compound  space group  functional  volume [Å³/atom]  experimental value
In3Pd2Y3  P-62m  DFT-r2SCAN  23  -
Sc2Zr3O9  C2/m  r²SCAN+rVV10  13  -
AgAsF6  R-3  r²SCAN+rVV10  13  -
ZrRh2Cu  P4/mmm  DFT-r2SCAN  15  -
Cu5Pd4Si  P-1  DFT-r2SCAN  13  -
NbTe3  Cmcm  optB86b-vdW  26  -
GaTaHfC  P-3m1  DFT-r2SCAN  15  -
Ir2PrB2  Fddd  DFT-r2SCAN  15  -
Ag3PTe4  Pmn21  r²SCANh  30  -
In3AgP2Se2  P-4m2  r²SCAN+rVV10  27  -
InSr3O  Pm-3m  DFT-r2SCAN  28  -
Be2Y2SiO7  P-421m  DFT (LDA)  10  volume = 10.50 Å³/atom (diffraction)
Hf3Ge  P42/n  revTPSS  20  -
Ca7GeTa12O38  R3  r²SCANh  14  -
Ge2Te3  R-3m  r²SCAN+rVV10  28  -
stannite-type CdCu2GeTe4  -  DFT-PBEsol  28  -